DFT results

zinc-blende AlAs (F-43m); GW (G0W0@LDA); calculated Eg (direct) 2.568 eV [observed: smallest direct gap = 2.95 eV (zincblende, 300 K)]
GaTe, atomically thin sheet, isotropic in-plane strain of +2.4%; PBE; electron affinity (EA) 4.12 eV
Cu2CdPbS4 (P4mm); rev-vdW-DF2; N(E) within ~0.2 eV of EF 0.449 states/eV per atom
Hf2AuCuSi4 (P-4m2, tetragonal), +1.6% (110) biaxial strain; PBEsol; length of lattice vector a 3.726 Å; cell parameter along the c axis 9.178 Å; density ρ 9.513 g cm⁻³; nearest-neighbor distance averaged over all atoms 2.604 Å; minimum first-shell distance around Hf 2.710 Å; maximum distance from Hf to its first-shell neighbors 3.118 Å
ZrSn3S8, atomically thin sheet; PBEsol; E_vac − E_VBM 6.62 eV
ScInN2 (P3m1, trigonal); HSE06; calculated Eg (direct) 2.355 eV
Pt2Ni2GeSi3 (Pm, monoclinic), -0.8% (001) biaxial strain; PBEsol; maximum distance from Pt to its first-shell neighbors 2.942 Å; lattice strain perpendicular to the (001) planes 0.900 %
In2PSb (P3m1, trigonal), -1.2% (10-10) biaxial strain; PBEsol; cell parameter along the c axis 7.113 Å; density ρ 5.445 g cm⁻³; nearest-neighbor distance averaged over all atoms 2.601 Å; minimum first-shell distance around In 2.533 Å; maximum distance from In to its first-shell neighbors 2.792 Å; lattice strain perpendicular to the (10-10) planes 1.014 %
body-centered cubic Nb; PBEsol; density ρ 8.836 g cm⁻³; nearest-neighbor distance averaged over all atoms 2.831 Å; length of lattice vector a 3.269 Å; ⟨d⟩ from the Nb site to its 8 NNs 2.831 Å [observed: density = 8.57 g/cm³ (cubic, 298 K), a = 3.294 Å]
PtPdS4, atomically thin sheet, isotropic in-plane strain of +1.5%; rev-vdW-DF2; E_vac − E_VBM 6.20 eV
GaAlN2 (P3m1, trigonal); LDA; electron effective mass 0.23 m0
příbramite (CuSbSe2) (Pnma), +3% biaxial strain in the (001) plane, other dimensions held; PBE; calculated band gap Eg 0.40 eV [observed: CuSbSe2 (Pnma): optical gap = 1.04 eV (taken as an indirect gap, at an unstated temperature, by diffuse reflectance, on a powder)]